{"formula": "LiBiTeO6", "sg": "Imma, no. 74", "xc": "r²SCAN+rVV10", "volume per atom [Å³ per atom]": 15.3}
{"formula": "Ba4HfO6", "sg": "R-3c, no. 167", "xc": "DFT-PBE", "ρ [g/cc]": 6.612, "average nearest-neighbor distance ⟨d_NN⟩ [angstrom]": 2.375, "unit-cell parameter a [angstrom]": 10.50, "length of lattice vector c [angstrom]": 13.00, "avg. 1NN shell distance (Ba site) [angstrom]": 2.844}
{"formula": "Li2IrFeO4", "sg": "R-3m, no. 166", "xc": "DFT-PBEsol", "density of states within about 0.2 eV of the Fermi energy [states/eV per atom]": 0.672, "spin polarization near the Fermi level [%]": -19.03, "maximum site-projected spin moment [μB]": 3.903}
{"formula": "Mg2ZnGe", "sg": "Cmcm, no. 63", "xc": "DFT-PBE", "ρ [g/cc]": 4.030, "average nearest-neighbor distance ⟨d_NN⟩ [angstrom]": 2.647, "unit-cell parameter a [angstrom]": 8.543, "unit cell dimension b [angstrom]": 6.528, "length of lattice vector c [angstrom]": 5.515, "average Mg-site bond length (13 nearest neighbors) [angstrom]": 3.139}
{"formula": "Sn3PbO4", "case": "2D sheet, uniaxial strain of -1.6% in the sheet plane, transverse to the shortest primitive vector", "xc": "HSE06@PBE", "calculated smallest valence-to-conduction band gap at the same k-point [eV]": 3.786}
{"formula": "ordered HfSn0.5Ge0.5O4", "sg": "Immm, no. 71", "case": "(100) biaxial strain, ε = -0.5%", "xc": "PET-OMAD-S+D3(BJ) (machine-learned potential)", "volume per atom [Å³ per atom]": 11.4}
{"formula": "AlB5P6", "sg": "Amm2, no. 38", "xc": "PBE+D3(BJ)", "formation energy from the elements [eV/atom]": 0.15}
{"formula": "ideal beta-cristobalite SiO2", "case": "[111] axis strained uniaxially by +2.4%", "experiment": "unstrained SiO2 (Fd-3m): volume = 15.04 Å³/atom (diffraction)", "xc": "DFT-PBEsol", "volume per atom [Å³ per atom]": 17.3}
{"formula": "PbRuO3", "sg": "Pm-3m, no. 221", "case": "P = 5 GPa", "xc": "DFT-r2SCAN", "calculated band gap [eV]": 0.00}
{"formula": "Ag2S", "sg": "Cmcm, no. 63", "case": "(001) biaxial strain, ε = -1%", "experiment": "unstrained Ag2S (low-temperature monoclinic, P21/c): band gap = 1.0 eV (298 K)", "xc": "RPBE", "calculated smallest valence-to-conduction band gap at the same k-point [eV]": 1.266}
{"formula": "Ge2Sb4Se3Te5", "sg": "R3m", "case": "+1.5% biaxial strain in the (0001) plane", "xc": "rev-vdW-DF2", "ε_⊥ (normal to the (0001) plane) [%]": -1.636}
{"formula": "Pb2HgTe3", "sg": "Immm, no. 71", "xc": "PET-OMat-S (machine-learned potential)", "volume per atom [Å³ per atom]": 33.3}